Compound, Symmetry, Case, Method, Calculated Eg [eV], experiment
anticotunnite Mg2Si(001) surface, -, 4.0 Å slab, HISS, 0.4, "bulk Mg2Si (antifluorite, Fm-3m): band gap = 0.77 eV (0 K, indirect)"
MgMnTeSe, #25, -, CAM-B3LYP, 4.7, -
Nb3In, #123, -, DFT-r2SCAN, 0.0, "Nb3In (Pm-3n): band gap = 0 eV (a metal, no gap)"
NbO2, #14, -, DFT-HSE06, 1.2, NbO2 (I41/a): band gap = 0.88 eV
Fe3Ir, -, "(100) film, t_film ≈ 8 Å, surface ∥ parent {0001}_hex, Ru replacing the outermost Fe", DFT-r2SCAN, 0.0, -
ScHfTe4, #10, "sheet, 3 layers thick", rVV10, 0.0, -
Sc2InN3, Pmmn, -, DFT (LDA), 0.8, -
Rh3NiAl6, #156, -, vdW-DF2, 0.0, -
Ag2SeO4, Fddd, -, HISS, 3.3, -
AgCu8, #12, -, DFT-HSE06, 0.0, -
Pt3Si, Pnma, -, DFT-PBEsol, 0.0, -
V2Se3SN6Cl4, #1, -, HSE06+D3, 1.7, -